Calculated properties

Calculations on rhombohedral BaCa2(AsO4)2 [R-3, no. 148] with r²SCAN yield a calculated band gap of 4.84 eV.
Calculations on Mg15PtS16 [Im-3m] with r2SCANh yield a calculated band gap of 1.86 eV.
With HSE, we obtain for monoclinic Ag16Mg8Ga7SbF56 [C2/m, no. 12] a calculated band gap of 3.51 eV.
Calculations on Ti3VAl2N2 [P3m1] with r²SCAN yield a calculated band gap of 0.00 eV.
With r2SCAN+rVV10, we obtain for NH4Be2(BO3)F2 [R3] a calculated band gap of 6.66 eV. Measurements on NH4Be2(BO3)F2 (R32) find an optical gap of 8.12 eV (UV absorption edge).
With HSE, we obtain for monoclinic GeIrSe [P21, no. 4] a calculated band gap of 1.36 eV.
Calculations on orthorhombic ordered Mg0.6Hg0.4Se [Imm2, no. 44] with G0W0 with spin-orbit coupling yield a calculated band gap of 2.19 eV.
With r²SCAN, we obtain for monoclinic Pb2CdTeO6 [C2/c, no. 15] a calculated band gap of 2.47 eV.
With r2SCANh, we obtain for orthorhombic TiSn15O32 [Fmmm, no. 69] a calculated band gap of 3.06 eV.
Calculations on Cu7FeV8O32 [C2/m] with HSE06+D3 yield a calculated band gap of 1.52 eV.
Calculations on orthorhombic AgMg2InSe4 [Pmn21, no. 31] with DD-r2SCANH with spin-orbit coupling yield a calculated band gap of 2.70 eV.
Calculations on Hg8Zn7VO16 [C2/m] with r2SCANh yield a calculated band gap of 0.00 eV.
With HSE, we obtain for tetragonal Mg2HfO4 [P4122, no. 91] a calculated band gap of 6.52 eV.
With r2SCANh, we obtain for orthorhombic BaTbAgTe3 [Cmcm, no. 63] (remark: 4f levels left out) a calculated band gap of 1.51 eV.
Calculations on monoclinic Ag2TiO3 [C2/c, no. 15] with HSE yield a calculated band gap of 2.64 eV.
With HSE, we obtain for In2ZrSe3 [P21/m] a calculated band gap of 0.37 eV.